crystal & space group & method & average volume per atom [Å^3/atom] & observed \\
\hline
L21 Cu₂MnAl & - & LAK & 13.5 & volume = 13.17 Å³/atom (diffraction) \\
Er & P63/mmc & DFT (LDA) & 27.6 & volume = 30.50 Å³/atom (43 K, diffraction) \\
orthorhombic KAg₁₁V₄O₁₆ & Pbca, orthorhombic & DFT (PBE) & 15.2 & - \\
rock-salt LiF & - & B3LYP & 8.1 & volume = 8.17 Å³/atom (diffraction) \\
tetragonal scheelite BiVO₄ & - & AM05 & 12.7 & BiVO4 (Pbcn): volume = 13.46 Å³/atom (diffraction) \\
chalcopyrite ZnGeAs₂ & - & SCAN & 22.4 & volume = 22.40 Å³/atom (diffraction) \\
orthorhombic bixbyite Mn₂O₃ & - & vdW-DF2 & 11.2 & volume = 10.43 Å³/atom (diffraction) \\
monoclinic Cs₂Hg₃I₈ & Cm, monoclinic & vdW-DF3-opt2 & 44.0 & volume = 45.23 Å³/atom (294 K, diffraction) \\
calomel (HgCl) & - & MS2 & 28.4 & volume = 27.35 Å³/atom (diffraction) \\
tetragonal CeC2 & I4/mmm & rVV10 & 15.4 & volume = 16.21 Å³/atom (diffraction) \\
tetragonal LaOBr & P4/nmm, tetragonal & rVV10 & 21.9 & volume = 21.31 Å³/atom (diffraction) \\
monoclinic CsBa₂SnS₄Cl & P2₁/c, monoclinic & vdW-DF2 & 33.6 & volume = 30.44 Å³/atom (153 K, diffraction) \\
LuFeO₃ orthoferrite & - & revPBE+D3 & 11.0 & volume = 10.94 Å³/atom (diffraction) \\
MgCu2-type LuAl₂ & - & PBE+D3 & 18.7 & - \\
inverse Heusler Fe2CoSi & F-43m & revPBE & 11.2 & - \\
monoclinic ZnAs₂ & - & OFR2 & 22.8 & volume = 23.29 Å³/atom (diffraction) \\
zinc-blende HgSe & - & DFT (r2SCAN) & 29.6 & volume = 28.07 Å³/atom (diffraction) \\
KYbW2O8 & C2/c & DFT (PBE) & 13.6 & - \\
DyVO4 & I41/amd & B3LYP & 13.6 & volume = 13.42 Å³/atom (diffraction) \\
orthorhombic Gd₄GaSbS₉ & Aea2, orthorhombic & hybrid DFT (HSE06) & 22.6 & volume = 22.16 Å³/atom (293 K, diffraction) \\
L12 PdCu3 & Pm-3m & DFT (PBEsol) & 12.2 & volume = 12.56 Å³/atom (diffraction) \\
hexagonal Mo₅Ge₃ & P6₃/mcm, hexagonal & revPBE & 15.6 & - \\
L10 PtHg & - & DFT (PBE) & 18.1 & volume = 16.88 Å³/atom (diffraction) \\
orthorhombic Ba₃P₃O₁₀Cl & Pca2₁, orthorhombic & DFT (PBEsol) & 16.4 & volume = 16.64 Å³/atom (293 K, diffraction) \\
NaSc(SeO3)2 & Pnma & hybrid DFT (HSE06) & 14.6 & volume = 14.24 Å³/atom (298 K, diffraction) \\
pretulite (ScPO₄) & - & hybrid DFT (HSE06) & 10.5 & volume = 10.43 Å³/atom (diffraction) \\
FeB-type YNi & - & DFT (LDA) & 18.6 & volume = 20.34 Å³/atom (diffraction) \\
orthorhombic Ca₂Ge & Pnma, orthorhombic & RPBE & 29.4 & Ca2Ge (P63mc): volume = 31.39 Å³/atom (diffraction) \\
hexagonal CuS & - & PBE0 & 17.1 & volume = 17.01 Å³/atom (diffraction) \\
β-Ba₂TiO₄ & - & LAK & 18.3 & volume = 17.61 Å³/atom (diffraction) \\
rock-salt CrN & - & HSE06+D3 & 8.7 & volume = 8.92 Å³/atom (diffraction) \\
1T-ZrS₂ & - & PBE+D3 & 21.8 & - \\